First-principles data

| Formula | Space group | observed | Theory | Remark | E_form [eV/atom] |
|---|---|---|---|---|---|
| ordered ScTe0.5Se0.5 | R-3m, No. 166 | - | PBEsol+SOC | doubtful: it includes the strain energy of another functional's geometry | -1.4 |
| Ag2CuC3N3S3 | Cm, No. 8 | - | r2SCAN | - | 0.2 |
| Zr2Hf2O | P4/mmm, No. 123 | - | HSE06 | doubtful: it includes the strain energy of another functional's geometry | -1.1 |
| TiScP2 | I41/amd, No. 141 | - | HSE06 | doubtful: it includes the strain energy of another functional's geometry | -1.4 |
| ZnMg2PbSeTe3 | Amm2, No. 38 | - | r2SCAN | - | -0.7 |
| InCuMg2 | Cmmm, No. 65 | - | LDA | - | 0.0 |
| Sn2Hg2MgSe5 | R3m, No. 160 | - | PBEsol | - | -0.5 |
| SnCuNiMg | F-43m, No. 216 | - | BEEF-vdW | - | -0.2 |
| SnBaF6 | Fm-3m, No. 225 | - | AM05 | doubtful: it includes the strain energy of another functional's geometry | -3.1 |
| Cd2Ir3Zr2 | R-3m, No. 166 | - | mBEEF | - | -0.5 |
| Ca2SiO4 | Fddd, No. 70 | Ca2SiO4 (β (larnite), P21/c): formation enthalpy = -2255 kJ/mol (298.15 K) | PBEsol | - | -3.1 |
| YKTe2 | P-3m1, No. 164 | - | PBEsol | - | -1.4 |
| TlZnRhI6 | P312 | - | r²SCAN+D3(BJ)-ATM+SOC | - | -0.7 |
| BiLi2Rb | Fm-3m, No. 225 | - | LDA | - | -0.5 |
| ZnCd3Mg2O6 | C2, No. 5 | - | HSE06 | - | -1.6 |
| NiB | I41/amd, No. 141 | NiB (Cmcm): formation enthalpy = -46 kJ/mol (quoted from thermochemical reference data) | rev-vdW-DF2 | - | -0.2 |
| SnAg2BeTe4 | I-42m, No. 121 | - | r²SCAN+D3(BJ)-ATM | - | -0.2 |
| HgSb2S2Cl2 | C2/m, No. 12 | - | PET-OMat-S (machine-learned potential) | doubtful: it relaxed to a cell whose proportions differ from the given one's by over 8% | -0.5 |
| Sn4CO | P2/m, No. 10 | - | r2SCAN | - | 0.2 |
| Ru2Mo2CN | Imm2, No. 44 | - | r²SCAN+SOC | doubtful: it includes the strain energy of another functional's geometry | 0.1 |
| TiZrHfTeS5 | P1, No. 1 | - | rVV10 | - | -1.4 |
| Cd2Rh | P4/mmm, No. 123 | - | LDA | - | -0.1 |
| ordered GaAlTe1.5S0.5Se | P1, No. 1 | - | HSE06 | - | -0.7 |
| Sc2SbTe | R-3m, No. 166 | - | LDA | - | -1.2 |
| Pd5Ru | P-62m, No. 189 | - | RPA@PBEsol | doubtful: it includes the strain energy of another functional's geometry | 0.1 |
| Y3MgS | Pm-3m, No. 221 | - | SCAN+rVV10 | - | -0.9 |
| AgCu2 | P-3m1, No. 164 | - | PBEsol+D3 | - | 0.0 |
| YAgSn | F-43m | - | LDA | doubtful: it includes the strain energy of another functional's geometry | -0.6 |
| Au8Sn | I4/mmm | - | r2SCAN | - | 0.0 |
| W3Mo3SnGe | R3 | - | optB88-vdW | doubtful: it includes the strain energy of another functional's geometry | 0.3 |
| CoIrW2 | Pmmm, No. 47 | - | PBEsol | - | -0.1 |
| LaC8 | P6/mmm | - | r2SCAN | - | -0.2 |